First-principles data

[DFT (PBEsol)] Cu7Sn [Fm-3m], neutral Cu vacancy (next to 10 Cu and 2 Sn), 32-atom cell, Sn-rich: formation enthalpy = 0.82 eV
[HSE06 hybrid DFT] tetragonal gallium tantalate (GaTaO4) [I41md], Nb replacing Ta, 1 in every 8 substituted: computed width of the largest electronic gap close to E_F = 3.964 eV, computed E_LUMO − E_HOMO = 3.964 eV [expt.: undoped GaTaO4 (P2/c): band gap = 4.61 eV (powder, diffuse reflectance)]
[HSE06 hybrid DFT] orthorhombic thallium manganese chloride (TlMnCl3) [Pnma]: V/N = 26.3 Å³ per atom
[r2SCAN+D3(BJ)] rhombohedral SrIn2SnO6 [R3], Ga replacing Sn, 1 in every 4 substituted: substitutional energy = 2.15 eV
[HSE06 hybrid DFT] tetragonal Sc4Bi2O [I4/mmm], (1 0 0) surface, 10.7 Å thick (remark: doubtful: it includes the strain energy of another functional's geometry): γ_surf = 0.92 J/m²
[OFR2] rhombohedral Na2CaMgBr6 [R3] (remark: doubtful: it includes the strain energy of another functional's geometry): E_f = -1.89 eV per atom
[DFT (PBEsol)] tetragonal MnPt4Ni4 [I4/mmm]: net magnetization = 0.73 μB/atom
[DFT (PBEsol)] ZrS2 [P21/m]: computed smallest direct gap = 1.057 eV
[DFT (PBEsol)] tetragonal MgY2Ni [P4/mmm], neutral Mg interstitial, cell size N_atoms = 32: DOS near E_F (about ±0.4 eV) = 0.756 states/eV per atom
[rVV10] O1-NiO2 [P-3m1], Cd substituting for Ni, 16.7% Cd: total spin magnetic moment of the cell = 2 Bohr magnetons, largest single-site spin moment (m_max) = 0.234 Bohr magnetons
[r2SCAN+SOC] monoclinic Hf2Nb2CN3 [P2/m], neutral antisite N on the C sublattice, cell size N_atoms = 32: DOS near E_F (about ±0.4 eV) = 0.376 states/eV per atom
[HSEsol] BaPdGe3, (100)-oriented film, thickness ≈ 9 Å, Rh substituted for the outermost Pd: WF = 3.76 eV
[r2SCAN meta-GGA] monoclinic Mg2AlGa3O8 [Cm]: V/N = 10.0 Å³ per atom
[PET-MAD-S 1.6 (machine-learned potential)] monoclinic Al5NAs4 [Cm], (0 1 0) surface, 3.8 Å thick: γ_surf = 0.56 J/m²
[MS0] orthorhombic UWB4 [Cmmm] (remark: doubtful): net magnetization = 0.13 μB/atom
[DFT (PBEsol)] monoclinic Ag2Al2S3Te [C2], Cl replacing S (site 1 of 2), 1 in every 12 substituted: substitutional energy = 1.34 eV